Simulation summary

We ran PET-OMAD-S (machine-learned potential) on ordered Mg1.5Zn0.5GeO4 (R-3m) and found that its cell volume per atom is 10.2 Å^3/atom.
We ran rSCAN on wurtzite AlSb (P63mc) (+1.5% biaxial strain in the (0001) plane) and found that its cell volume per atom is 30.1 Å^3/atom. Measurements on unstrained AlSb (F-43m) find a volume of 28.86 Å³/atom (diffraction).
When ordered HgS0.25Se0.5Te0.25 (Pmm2) is calculated with hybrid DFT (HSE06), the cell volume per atom is 29.9 Å^3/atom.
When 2H-GaP (+0.5% biaxial strain in the (11-20) plane) is calculated with GFN1-xTB (tight binding), the cell volume per atom is 22.7 Å^3/atom. In experiments on unstrained GaP (F-43m), the volume is 20.24 Å³/atom (diffraction).
When ordered Ga0.5Al0.5P0.75Sb0.25 (C2) (at 3 GPa) is calculated with DFT (PBEsol), the cell volume per atom is 21.4 Å^3/atom.
We ran SOGGA on ordered Si0.5Ge0.125Sn0.375 (P2) (+2.4% uniaxial strain along [001]) and found that its cell volume per atom is 25.2 Å^3/atom.
When MgIr3 (Imm2) is calculated with HISS+SOC, the cell volume per atom is 14.1 Å^3/atom.
We ran rigid-ion Morse (force field) on Ni2GeO4 (Fd-3m) and found that its cell volume per atom is 10.1 Å^3/atom.